Calculations on rhombohedral BaMgF₂Cl₂ in R3̄m with PET-MAD-S 1.6 (machine-learned potential) yield a volume per atom of 22.3 Å³ per atom.
Calculations on hexagonal MoSSe in P6₃mc with LDA yield a calculated direct gap E_g,dir of 1.655 eV.
Calculations on SnTe2O6 in Pa-3 with GGA-PBE yield a formation energy of -1.24 eV atom⁻¹.
With GGA-PBEsol, we obtain for trigonal ordered Ta₀.₅Nb₀.₅N in P3̄m1 (shear strain of +1.5% between the [11̄00] and [0001] directions) an average nearest-neighbor distance of 2.178 Å, a d_min(Ta–first shell) of 2.179 Å and a longest center-to-vertex distance in the Ta coordination polyhedron of 2.207 Å.
Calculations on Cd2Zn4S3Te3 in Cm (+2% biaxial strain in the (001) plane) with Stillinger-Weber (force field) yield an E(ε) − E(0) of 6.573 meV atom⁻¹ and an average in-plane stress (tensile positive) of 2.021 GPa.
With SevenNet-l3i5 (machine-learned potential), we obtain for TeSnO4 in Cmmm a G_H of 59.86 GPa and a Young's modulus (Voigt–Reuss–Hill average) of 159.2 GPa.
Calculations on ZrHfTi2O8 in P-1 (-2% biaxial strain in the (001) plane) with GGA-PBE yield a longest center-to-vertex distance in the Ti coordination polyhedron of 2.006 Å and a strain component in the direction normal to (001) of 1.540 %.
With GGA-PBE, we obtain for monoclinic lead zirconium titanium oxide (Pb₃ZrTi₂O₉) in Pm ((010) in-plane biaxial strain of -0.8%) a length of lattice vector a of 6.034 Å, a b of 3.972 Å, a unit cell dimension c of 9.044 Å, a D_calc of 7.410 g/cm3, an average nearest-neighbor distance of 2.020 Å and a d_min(O–first shell) of 1.747 Å.
With rev-vdW-DF2, we obtain for trigonal PtSiCSn in P3m1 a volume per atom of 16.3 Å³ per atom.
With GGA-PBEsol, we obtain for L10 MnPt ((001) in-plane biaxial strain of +1%) a magnetization M of 0.00 μ_B/atom.
With EAM (force field), we obtain for monoclinic Co₂PdNi intermetallic in P2₁/m a G_H of 54.57 GPa, a Young's modulus (Voigt–Reuss–Hill average) of 148.0 GPa, a Poisson's ratio (Voigt–Reuss–Hill average) of 0.356, a longitudinal wave velocity of the polycrystalline aggregate of 5.019 km/s, a transverse sound velocity v_t of the polycrystalline aggregate of 2.376 km/s and an elastic Debye temperature θ_D of 346.2 K.
With HSE06@PBE, we obtain for cubic strontium hafnium tin oxide (Sr₂HfSnO₆) in Fm3̄m a calculated band gap of 5.85 eV.
With HSE06@PBE, we obtain for paraelectric LiNbO3 in R-3c (+3% biaxial strain in the (0001) plane) a calculated direct gap E_g,dir of 4.464 eV. In the lab, unstrained LiNbO3 (R3c) shows a smallest direct gap of 4.3 eV (single crystal, 298 K, direct transition).
With r²SCAN, we obtain for cubic Mg₄Ag₃Au intermetallic in Im3̄m (-2.25% biaxial strain in (001), no Poisson relaxation) a D(E) averaged from about 0.2 eV below to about 0.2 eV above E_F of 0.271 states/eV per atom and an average in-plane stress (tensile positive) of -4.250 GPa.
Calculations on NbWS4 in P-6m2 (+2% uniaxial strain along [11-20]) with GFN1-xTB (tight binding) yield a D(E) averaged from about 0.2 eV below to about 0.2 eV above E_F of 0.753 states/eV per atom, an E(ε) − E(0) of 2.943 meV atom⁻¹ and a uniaxial tensile stress (negative in compression) of 2.643 GPa.
Calculations on Ga4AlPAs4 in R3m with optB88-vdW yield an average electron effective mass of 0.06 m0.
With GGA-PBE, we obtain for Li5As in R32 a D_calc of 1.854 g/cm3, an average nearest-neighbor distance of 2.760 Å, a length of lattice vector a of 4.937 Å, a unit cell dimension c of 13.95 Å and a mean As-site bond distance (CN = 12) of 2.835 Å.
Calculations on FeCo in R-3m (on the lattice of FePd) with GGA-PBEsol yield an average nearest-neighbor distance of 2.640 Å and a mean Co-site bond distance (CN = 12) of 2.656 Å.
With LDA, we obtain for trigonal Ge₂V₂Te₅ in P3̄m1 a magnetization M of 0.45 μ_B/atom.
With LDA, we obtain for MoSi2-type Ti2Pd in I4/mmm a volume per atom of 15.1 Å³ per atom. As measured, it has a volume of 16.00 Å³/atom (diffraction).
With GLLB-SC, we obtain for a 2D sheet of ordered Hf₀.₅Zr₀.₅O₂ (uniaxially strained in-plane by +2%, normal to a shortest lattice vector) a calculated direct gap E_g,dir of 7.758 eV.
With PBE+U, we obtain for GdGaSn2 in I-42d a largest on-site spin moment of 6.930 μB.
Calculations on orthorhombic ordered W₀.₅Mo₀.₅ in Cmm2 with LDA yield a calculated band gap of 0.00 eV.
Calculations on L12 LaPb3 in Pm-3m (+1% biaxial strain in the (001) plane) with r2SCAN+SOC yield a D(E) averaged from about 0.2 eV below to about 0.2 eV above E_F of 0.666 states/eV per atom and an average in-plane stress (tensile positive) of 0.499 GPa.